Computed values

| compound | space group | case | method | theoretical bandgap energy [eV] | experiment |
|---|---|---|---|---|---|
| MoVN$_{2}$ | P4/mmm | at 6 GPa | DFT-PBE | 0.00 | - |
| CdSeMoO6 | - | sheet, +1.5% biaxial strain in its plane | HSE06@PBE | 5.01 | - |
| CdCl$_{2}$ | R-3m | - | DFT-PBEsol | 3.28 | band gap 6.4 eV (single crystal, near-normal-incidence reflectance) |
| Sb$_{4}$PO$_{4}$Cl | C2/m | - | DFT (LDA) | 0.00 | - |
| cubic SrF2 | Fm-3m | - | GW (G0W0@PBE) | 10.20 | - |
| Sn$_{2}$K$_{2}$Se$_{5}$ | C2/c | at 1.5 GPa | HSE06@PBE | 1.67 | - |
| cubic HfO2 | Fm-3m | at 3 GPa | GW (G0W0@PBEsol) | 5.38 | HfO2 (phase not stated) at ambient pressure: band gap 5.6 eV |
| Al$_{2}$NAs | Cm | - | WC | 0.00 | - |